TaBr5 (C2/m): theory against experiment

Volume. Calculations give 30.8 Å³/atom with r²SCAN+rVV10. In the lab it is 31.43 Å³/atom (293 K, diffraction).